formula  symmetry  system  theory  V/N [Å^3/atom]  experimental value
Pt5Al3  Pbam, #55  +1.2% biaxial strain in the (001) plane  PET-OMat-S (machine-learned potential)  15  -
Cr4Ir7Si6  Im-3m, #229  -  PBE  14  -
SmPtGa3  I-4m2, #119  -  r2SCAN  19  -
ordered Hf0.25Zr0.75N  R-3m, #166  -1.5% uniaxial strain along [0001]  PET-OMat-S (machine-learned potential)  12  -
silica  Ama2, #40  -  SevenNet-l3i5 (machine-learned potential)  16  SiO2 (P3221): volume 12.56 Å³/atom (diffraction)
PbSc2ZrO6  R32, #155  -  PBEsol  13  -
ordered ScGa0.5Al0.5O3  P-6m2, #187  +1.2% uniaxial strain along [11-20]  PBEsol  11  -
lutetium nitride  Fm-3m, #225  -  PET-OMAD-S (machine-learned potential)  13  volume 13.53 Å³/atom (diffraction)
ordered Sn0.5Ge0.5  P63mc, #186  -  r2SCAN  29  -
ordered Sn0.5Si0.5O2  Cmmm, #65  +1% uniaxial strain along [100]  PBE  10  -
Si2GeSn  Cm  +0.5% uniaxial strain along [100]  MACE-MPA-0 (machine-learned potential)  24  -
Ti2TaNbB8  Pmmm  -1.5% biaxial strain in the (100) plane  PET-OMat-S (machine-learned potential)  9  -
In3PAs2  P63mc, #186  -  PBEsol  27  -
NaSb2  Fd-3m, #227  -  PET-OMAD-S (machine-learned potential)  29  -
In2ZrN2S2  P-6m2, #187  at 4 GPa  PBE  18  -
elpasolite Rb2NaCrF6  -  -  PBE+U  16  volume 14.91 Å³/atom (diffraction)
Au2Ni3Sn2  C2/m, #12  -  PET-OMat-S (machine-learned potential)  17  -
diamond (carbon)  -  at 12 GPa  LDA  5  C (Fd-3m) at ambient pressure: volume 5.67 Å³/atom (313 K, diffraction)
Ni3Sb  Pmmn  -  PBE  13  volume 13.02 Å³/atom (diffraction)
PtPdSi  P-62m, #189  -1.5% biaxial strain in the (0001) plane  SevenNet-l3i5 (machine-learned potential)  15  -
PtPd2  I4/mmm  +2% uniaxial strain along [100]  EAM (force field)  15  -
Cd2ZnF6  P-3m1, #164  -  PBEsol  12  -
ordered Ge0.25Si0.75O2  C2/m, #12  -  SevenNet-0 (machine-learned potential)  8  -
ordered Ge1.5Si1.5N4  Cc, #9  +2.4% biaxial strain in the (001) plane  PET-OMAD-S (machine-learned potential)  12  -
Na5Cl4Br  R-3m  -1.5% biaxial strain in the (0001) plane  PBEsol  22  -
L12 NbRu3  -  at 10 GPa  optB88-vdW  14  -
ordered Sn0.125Ge0.125Si0.75  P-42m, #111  at 0.5 GPa  GFN1-xTB (tight binding)  23  -
Co3NiSi8  Pmmm, #47  +3% uniaxial strain along [001]  PBE  13  -
ordered Zr0.5Ti0.5O2  Pmmn, #59  -  LDA  10  -
Mn2OSeI2  Pmm2, #25  -  rev-vdW-DF2  25  -
YScTa2O8  P2, #3  -0.8% biaxial strain in the (001) plane  SevenNet-l3i5 (machine-learned potential)  12  -
Li3CuB4C4  P2/m  -  PBE  8  -